- t-lanthanum orthoniobate, neutral native Nb interstitial (Nb_i), 24-atom cell: HSE06@PBE calculated maximum bandgap in the neighbourhood of the Fermi energy 3.309 eV, calculated occupied-unoccupied gap 1.155 eV, total spin magnetic moment of the cell 1 μ_B, maximum local spin moment 0.370 μ_B [experiment: undoped LaNbO4 (monoclinic fergusonite, C2/c): band gap = 4.35 eV (powder, UV-vis diffuse reflectance)]
- rocksalt aluminium arsenide, neutral vacancy on the As sublattice (VAs), 54-atom cell, Al-rich: vdW-DF-cx (remark: doubtful: it includes the strain energy of another functional's geometry) E_f 1.02 eV
- α-PbO2-type germanium oxide: GGA-PBE calculated VBM–CBM gap 1.52 eV [experiment: GeO2 (rutile, P42/mnm): band gap = 4.68 eV]
- zinc-blende CuCl (space group F-43m), (110) surface, 13.1 Å film: GGA-PBEsol (remark: doubtful: the cells may differ in a second way, such as a distortion that only some of them made, so their differences needn't come from the stated change) electron affinity (EA) 4.17 eV
- ZrO2 (space group Pca21), (100) surface, 5.3 Å film: rSCAN (remark: doubtful: a label or description may not fit the structure that was computed) electron affinity (EA) 3.52 eV [experiment: ZrO2 (phase not stated): electron affinity = 2.4 eV]
- rhombohedral S3SeSn2 (space group R-3m, #166): GGA-PBE unit-cell edge length a 7.616 Å, c lattice constant 18.17 Å
- Heusler MnNi2Sb (110), 6.3 Å film: WC (remark: doubtful: it includes the strain energy of another functional's geometry) E_surf 1.23 J/m²
- hexagonal MgO3Zn2 (space group P63mc, #186), neutral vacancy on the O sublattice (VO) (next to 1 Mg and 3 Zn), 36-atom cell: BLYP+D3 calculated maximum bandgap in the neighbourhood of the Fermi energy 1.097 eV, calculated occupied-unoccupied gap 1.097 eV [experiment: MgO3Zn2 (alloy, P63mc): band gap = 3.99 eV (film, optical transmission)]
- rhombohedral rhodium sesquioxide (0001) (space group R-3c, #167), 9.3 Å film: r2SCAN+D3(BJ) calculated VBM–CBM gap 0.70 eV [experiment: bulk Rh2O3 (I, R-3c): band gap = 1.4 eV]
- 2H beta-gallium(II) selenide, atomically thin sheet, 3 layers: HSE06+D3(BJ) calculated VBM–CBM gap 2.12 eV [experiment: GaSe (P63/mmc): band gap = 3.5 eV (film, doped, 1 layer, 77 K, scanning tunnelling spectroscopy)]
- Ba3Sr3Pb2O2 (space group P-4m2): GGA-PBE unit-cell edge length a 5.401 Å, c lattice constant 10.75 Å
- orthorhombic Ba3O9SnTiZr (space group Amm2, #38): rigid-ion Morse (force field) atomic volume 13.9 Å³ per atom
- trigonal Ga3InS2Se2 (space group P3m1, #156), neutral vacancy on the S sublattice (VS) (next to 3 In), 32-atom cell: HSE06@PBE calculated maximum bandgap in the neighbourhood of the Fermi energy 1.011 eV, calculated occupied-unoccupied gap 1.011 eV
- hexagonal lanthanum oxysulphide: WC (remark: doubtful: it includes the strain energy of another functional's geometry) E_f -3.31 eV per atom [experiment: formation enthalpy = -1724 kJ/mol (powder, average of compiled experimental values)]
- monoclinic HfS4Zr (space group P21/m, #11): PET-OMat-S+D3(BJ) (machine-learned potential) E_f -1.69 eV per atom
- monoclinic PdSi2Ti (010) (space group P21/m, #11), 3.5 Å film: GGA-PBEsol N(E) within ~0.2 eV of E_F 0.787 states/eV per atom